Computed values

We ran HSE06 hybrid DFT on Ca2MgN2 [C2/m] and found that its volume is 17.5 Å³ per atom.

When CsMgAgS2 [Cmme, no. 67] (under biaxial strain of -3% in the (010) plane) is calculated with HSE06 hybrid DFT, the volume is 27.1 Å³ per atom.

We ran rVV10 on Hf3PtSe8 [P-3m1, no. 164] (under biaxial strain of -1.6% in the (0001) plane) and found that its volume is 24.5 Å³ per atom.

When cesium hexafluoroosmate(V) [R-3, no. 148] is calculated with DFT-LDA, the volume is 14.7 Å³ per atom.

We ran r2SCAN meta-GGA on ZrPtPdMg [F-43m, no. 216] and found that its volume is 17.2 Å³ per atom.

We ran DFT (PBEsol) on FrInTe2 [P63/mmc, no. 194] and found that its volume is 37.2 Å³ per atom.

When MgLa2Zn [P4/mmm] is calculated with MACE-MPA-0 (machine-learned potential), the volume is 28.8 Å³ per atom.

We ran MS1 on barium sulfide [R3m, no. 160] and found that its volume is 33.3 Å³ per atom. As measured, BaS (Fm-3m) has a volume of 32.58 Å³/atom (diffraction).

When VFe4AlSi2 [R-3m, no. 166] (under biaxial strain of -0.75% in the (10-10) plane) is calculated with DFT (PBEsol), the volume is 10.5 Å³ per atom.

When YSc2In3Se6 [C2/m, no. 12] is calculated with r2SCAN meta-GGA, the volume is 26.5 Å³ per atom.

We ran r2SCAN meta-GGA on BaSiP2O8 [C2/m] (at 1.5 GPa) and found that its volume is 12.3 Å³ per atom.

When NiAgIn4 [P4/mmm, no. 123] (at 6 GPa) is calculated with BLYP, the volume is 22.5 Å³ per atom.